First-principles data

- Pb2SnTeO4Br2 [Amm2]: HSE06 cell volume per atom 20 Å3/atom
- BaCa2Zn2CdSn [R3m]: PBEsol lowest Γ-point phonon frequency excluding acoustic modes (imaginary reported as negative) 39.89 cm-1
- AgTa [P4/nmm]: r2SCAN+SOC computed Eg 0.0 eV
- Ti2Br3ClI2 [Pm], +1.5% shear strain between [001] and [010]: r2SCAN+D3(BJ) energy difference ΔE with respect to the unstrained lattice 0.123 meV per atom, shear stress 0.085 GPa
- C4H10F4GeS2 [P21/c]: LDA (remark: doubtful) me* 4.63 m_0
- Ac2OH4 [R-3m]: PBEsol Debye temperature ΘD from the average sound velocity 282.4 K
- Rb2N2F [C2/m]: PET-MAD-S 1.6 (machine-learned potential) lowest Γ-point phonon frequency excluding acoustic modes (imaginary reported as negative) 74.37 cm-1
- Sn2Mn2La [I4/mmm]: MS-PBEl (remark: not the ground state; doubtful: it includes the strain energy of another functional's geometry) ΔHf -0.4 eV/atom
- PtC2O4 [P21/c]: evGW@r2SCAN computed Eg 4.4 eV
- Cu2SiSeS2 [Cc]: r²SCAN (remark: without LO-TO splitting) maximum zone-center phonon frequency (no LO-TO splitting) 518 cm-1
- Mn3Nb2Zr [I4/mmm]: PBEsol ΔHf -0.1 eV/atom
- ZnCd2Mg3Te6 [P-4m2], +0.5% uniaxial strain along [001]: PBEsol cell volume per atom 33 Å3/atom
- carbon subsulfide [Cmce]: TASK computed direct gap Eg,dir 2.539 eV
- TaNiGa2 [P4/mmm]: MS2 cell volume per atom 14 Å3/atom
- A15 IrTi3, +2.25% uniaxial strain along [110]: MACE-MPA-0 (machine-learned potential) cell volume per atom 15 Å3/atom; vs measured: unstrained IrTi3 (Pm-3n): volume = 15.64 Å³/atom (diffraction)
- Ga2CoMgCa [P4/mmm]: PBEsol+SOC magnetic moment per atom 0.0 μB per atom
- Pd8PtBa3 [R-3m]: r²SCAN bulk modulus B0 99 GPa
- Au9Zn2Cu [Cmmm]: PBEsol cell volume per atom 16 Å3/atom
- Cu2AlRh [Pmm2], -3% biaxial strain in the (001) plane: r²SCAN first-shell Rh bond distance (max.) 2.788 Å, out-of-plane strain ε⊥ for the (001) orientation 3.098 %
- SnGe [C2/m], -1.2% biaxial strain in the (010) plane: r²SCAN first-shell Ge bond distance (max.) 2.570 Å
- PdAgSn [P4/nmm]: MACE-MPA-0 (machine-learned potential) ΔHf -0.3 eV/atom
- InAlSb2 [P3m1]: r²SCAN me* 0.09 m_0
- Li2Sc2SiS6 [Cc]: MACE-MPA-0+D3(BJ) (machine-learned potential) (remark: doubtful: it relaxed to a cell whose proportions differ from the given one's by over 8%; without LO-TO splitting) maximum zone-center phonon frequency (no LO-TO splitting) 545 cm-1
- Ga2Al2NAs3 [P-4m2]: TM computed Eg 0.6 eV